DFT results

Q: What does GGA-PBE give for HfW2TiSi4 [Pm] (-0.5% biaxial strain in the (001) plane)?
A: The density of states within about 0.2 eV of the Fermi level is 0.360 states/eV per atom.

Q: What does r²SCAN give for GaInSb2 [Cm]?
A: The density of states within about 0.2 eV of the Fermi level is 0.412 states/eV per atom.

Q: What does GGA-PBEsol give for tetragonal TiNb₄Ru₅ intermetallic [P4/mmm] (strained +1.8% in shear between [001] and [100])?
A: The density of states within about 0.2 eV of the Fermi level is 1.005 states/eV per atom, the energy relative to the unstrained cell is 0.967 meV/atom and the shear stress is 1.139 GPa.

Task: estimate the GGA-PBE result for tetragonal NbTaCN [P4/mmm] (under uniaxial strain of +1.5% in the [001] direction).
Answer: density of states within about 0.2 eV of the Fermi level 0.405 states/eV per atom, mean Fermi velocity 8.124 10⁵ m/s, energy relative to the unstrained cell 4.431 meV/atom and uniaxial stress, positive in tension 8.473 GPa

Task: estimate the LDA result for orthorhombic AlBNAs [Pmm2].
Answer: density of states within about 0.2 eV of the Fermi level 0.199 states/eV per atom and mean Fermi velocity 8.325 10⁵ m/s

Task: estimate the GGA-PBE result for B1 lanthanum arsenide (remark: doubtful).
Answer: density of states within about 0.2 eV of the Fermi level 0.091 states/eV per atom

Q: What does rev-vdW-DF2 give for trigonal PbSi₃C₃Sn [P3m1] (remark: doubtful: the k-mesh, or the interpolation on it, may be too coarse)?
A: The density of states within about 0.2 eV of the Fermi level is 0.230 states/eV per atom.

Task: estimate the revPBE result for rhombohedral Ni₄AuCuSn₂ intermetallic [R3̄m].
Answer: density of states within about 0.2 eV of the Fermi level 0.593 states/eV per atom

Q: What does GGA-PBE give for tetragonal MoSrO₂S [P4/mmm]?
A: The density of states within about 0.2 eV of the Fermi level is 0.497 states/eV per atom.

Q: What does LDA give for cubic Mg₂AgPt intermetallic [Fm3̄m] (at 8 GPa)?
A: The density of states within about 0.2 eV of the Fermi level is 0.294 states/eV per atom.

Q: What does GGA-PBE give for monoclinic iridium platinum nickel germanide (Ir₂PtNiGe₄) [Pm]?
A: The density of states within about 0.2 eV of the Fermi level is 0.196 states/eV per atom.

Task: estimate the rev-vdW-DF2 result for 1T-chromium diselenide (+1.5% isotropic strain within the (0001) plane).
Answer: density of states within about 0.2 eV of the Fermi level 0.586 states/eV per atom, mean Fermi velocity 3.763 10⁵ m/s, spin polarisation near the Fermi level 68.23 %, largest spin moment on one atom 2.513 μB, energy relative to the unstrained cell 3.188 meV/atom and mean in-plane stress, positive in tension 1.795 GPa

Q: What does GGA-PBEsol give for trigonal mercury bismuth sulfide (HgBiS₂) [P3m1]?
A: The density of states within about 0.2 eV of the Fermi level is 0.540 states/eV per atom and the mean Fermi velocity is 3.259 10⁵ m/s.

Task: estimate the r²SCAN result for hexagonal PtSTe [P6₃mc].
Answer: density of states within about 0.2 eV of the Fermi level 0.499 states/eV per atom

Task: estimate the AM05 result for YZnSn [Ima2] (on the lattice of LaZnSn).
Answer: density of states within about 0.2 eV of the Fermi level 0.506 states/eV per atom

Task: estimate the LDA (VWN) result for monoclinic Ta₃W₂Ru₅ intermetallic [P2/m] (at 16 GPa).
Answer: density of states within about 0.2 eV of the Fermi level 0.606 states/eV per atom

Task: estimate the vdW-DF2 result for monoclinic cobalt gold antimonide (CoAuSb₄) [C2/m].
Answer: density of states within about 0.2 eV of the Fermi level 0.718 states/eV per atom

Task: estimate the revPBE result for B2 iron monoaluminide (+0.8% isotropic strain within the (001) plane).
Answer: density of states within about 0.2 eV of the Fermi level 1.157 states/eV per atom, mean Fermi velocity 2.919 10⁵ m/s, spin polarisation near the Fermi level -77.92 %, largest spin moment on one atom 0.764 μB, energy relative to the unstrained cell 1.143 meV/atom and mean in-plane stress, positive in tension 1.772 GPa
Measurements on unstrained FeAl (Pm-3m) find an ordered moment of 0 μB (for Fe).

Task: estimate the r²SCAN result for Ta2CN [Imm2].
Answer: density of states within about 0.2 eV of the Fermi level 0.517 states/eV per atom and mean Fermi velocity 3.532 10⁵ m/s

Q: What does r²SCAN give for δ2-molybdenum mononitride (under uniaxial strain of -2.4% in the [0001] direction)?
A: The density of states within about 0.2 eV of the Fermi level is 0.436 states/eV per atom and the mean Fermi velocity is 7.166 10⁵ m/s.

Q: What does r²SCAN give for K2PbClF6 [Fm-3m] (at 0.5 GPa)?
A: The density of states within about 0.2 eV of the Fermi level is 0.834 states/eV per atom.

Q: What does PBE+SOC give for hexagonal tungsten carbide [P6̄m2]?
A: The density of states within about 0.2 eV of the Fermi level is 0.154 states/eV per atom and the mean Fermi velocity is 4.644 10⁵ m/s.

Q: What does PBE+D3(BJ) give for trigonal ReWS₃Se [P3m1]?
A: The density of states within about 0.2 eV of the Fermi level is 0.484 states/eV per atom, the spin polarisation near the Fermi level is 15.91 % and the largest spin moment on one atom is 0.386 μB.

Q: What does r2SCAN+rVV10 give for Bi2SbTe3 [P-3m1] (remark: doubtful)?
A: The density of states within about 0.2 eV of the Fermi level is 0.601 states/eV per atom.

Task: estimate the GGA-PBEsol result for orthorhombic titanium tungsten niobium silicide (TiW₂NbSi₄) [Pmm2] (under uniaxial strain of +1% in the [010] direction).
Answer: density of states within about 0.2 eV of the Fermi level 0.457 states/eV per atom, energy relative to the unstrained cell 1.036 meV/atom and uniaxial stress, positive in tension 2.599 GPa

Task: estimate the r2SCAN+rVV10 result for HfMoSeTe3 [P3m1] (-1% biaxial strain in the (0001) plane).
Answer: density of states within about 0.2 eV of the Fermi level 0.278 states/eV per atom

Q: What does LDA give for trigonal TiVCSn [P3m1] (with the lattice vectors of GeVCSn)?
A: The density of states within about 0.2 eV of the Fermi level is 1.202 states/eV per atom, the mean Fermi velocity is 1.286 10⁵ m/s, the spin polarisation near the Fermi level is -6.12 % and the largest spin moment on one atom is 1.270 μB.

Task: estimate the GGA-PBEsol result for orthorhombic hafnium monosilicide (HfSi) [Cmmm] (with the lattice vectors of TiSi).
Answer: density of states within about 0.2 eV of the Fermi level 0.314 states/eV per atom and mean Fermi velocity 7.117 10⁵ m/s

Q: What does GGA-PBEsol give for orthorhombic niobium molybdenum oxide (NbMoO₅) [Amm2]?
A: The density of states within about 0.2 eV of the Fermi level is 0.276 states/eV per atom and the spin polarisation near the Fermi level is 23.86 %.

Q: What does GGA-PBE give for B2 PtAl?
A: The density of states within about 0.2 eV of the Fermi level is 0.330 states/eV per atom and the mean Fermi velocity is 10.22 10⁵ m/s.

Q: What does r²SCAN give for tetragonal titanium niobium nitride (TiNbN₂) [P4/mmm] (under uniaxial strain of +2% in the [100] direction)?
A: The density of states within about 0.2 eV of the Fermi level is 0.457 states/eV per atom, the mean Fermi velocity is 7.915 10⁵ m/s and the uniaxial stress, positive in tension is 6.230 GPa.

Q: What does r²SCAN give for cubic Mg₂CdPb intermetallic [F4̄3m] (with the lattice vectors of Li₂CdPb)?
A: The density of states within about 0.2 eV of the Fermi level is 0.347 states/eV per atom.